DFT results

1. tetragonal Np2TlO6 [P4bm, No. 100]: r²SCAN cell volume per atom 17.3 Å³/atom
2. monoclinic Ca2BN5 [C2/m, No. 12]: r²SCAN cell volume per atom 15.3 Å³/atom
3. TlSbO2 [Imma]: HSE06+D3 cell volume per atom 19.3 Å³/atom
4. Sr2CoN2 [I4/mmm]: r²SCAN+rVV10 cell volume per atom 18.3 Å³/atom
5. monoclinic scandium(III) oxide [C2/m, No. 12]: GGA-PBE cell volume per atom 13.2 Å³/atom; vs expt.: Sc2O3 (Ia-3): volume = 11.80 Å³/atom (diffraction)
6. tetragonal Ba2AgLiO4 [P4/mmm, No. 123]: r²SCAN+rVV10 cell volume per atom 15.8 Å³/atom
7. tetragonal Ni3VP [P4/nmm, No. 129]: r²SCAN+rVV10 cell volume per atom 11.0 Å³/atom
8. monoclinic Zn26Sr24Ba25 [P2/m, No. 10], no spin: r²SCAN cell volume per atom 42.9 Å³/atom
9. BiAu3S3 [R3c]: r²SCAN+D4 cell volume per atom 22.7 Å³/atom
10. germanium-IV: r²SCAN cell volume per atom 21.1 Å³/atom; vs expt.: Ge (Fd-3m): volume = 22.64 Å³/atom (298 K, diffraction)
11. orthorhombic Cu2TiSc2Si3 [Cmcm, No. 63]: GGA-PBE cell volume per atom 15.6 Å³/atom
12. cubic magnesium hexafluorostannate [Fm-3m, No. 225]: LDA cell volume per atom 14.8 Å³/atom
13. tetragonal AGS: HSEsol cell volume per atom 21.0 Å³/atom; vs expt.: volume = 21.30 Å³/atom (diffraction)
14. BaPtSb [P63/mmc]: r²SCAN cell volume per atom 29.9 Å³/atom
15. tetragonal GdB2C2 [P4/mbm, No. 127]: r²SCAN cell volume per atom 10.5 Å³/atom
16. monoclinic GaGe2O5 [C2, No. 5]: r²SCAN cell volume per atom 16.9 Å³/atom
17. hexagonal Be3Co3BP2 [P-62m, No. 189]: r²SCAN cell volume per atom 9.1 Å³/atom
18. triclinic Re3Se3SBr [P-1, No. 2]: r²SCAN+rVV10 cell volume per atom 22.3 Å³/atom
19. CsCd4As3 [R-3m]: r²SCAN+rVV10 cell volume per atom 27.7 Å³/atom; vs expt.: CsCd4As3 (P4/mmm): volume = 27.29 Å³/atom (200 K, diffraction)
20. La6RuSi3 [Immm]: r²SCAN cell volume per atom 27.8 Å³/atom
21. orthorhombic cesium strontium chloride [Cmcm, No. 63]: r²SCAN cell volume per atom 34.5 Å³/atom
22. monoclinic NiCs3O4 [P2_1/m, No. 11]: r²SCAN cell volume per atom 23.1 Å³/atom
23. orthorhombic V2CaO4 [Fddd, No. 70]: r²SCAN+U cell volume per atom 12.0 Å³/atom; vs expt.: V2CaO4 (Pnma): volume = 10.54 Å³/atom (diffraction)
24. triclinic lithium nickelate [P-1, No. 2]: r²SCAN+U cell volume per atom 8.3 Å³/atom
25. hexagonal CoSrOS [P6_3mc, No. 186]: r²SCAN cell volume per atom 18.5 Å³/atom
26. Na3Mn3BiP2 [Pmmn]: r²SCAN+rVV10 cell volume per atom 20.7 Å³/atom
27. triclinic sulfur tetrachloride [P-1, No. 2]: r²SCAN+D4 cell volume per atom 29.1 Å³/atom
28. trigonal Sn2AuCu [P-3m1, No. 164]: r²SCAN cell volume per atom 20.7 Å³/atom
29. orthorhombic dibarium ferrite [Ama2, No. 40]: r²SCAN+U cell volume per atom 15.1 Å³/atom
30. monoclinic Hf7Ge3O20 [C2/c, No. 15]: r²SCAN cell volume per atom 10.7 Å³/atom
31. tetragonal AgTl2PTe4 [I-42m, No. 121]: r²SCAN+rVV10 cell volume per atom 30.5 Å³/atom
32. hexagonal HgBaOTe [P6_3mc, No. 186]: HSEsol cell volume per atom 27.4 Å³/atom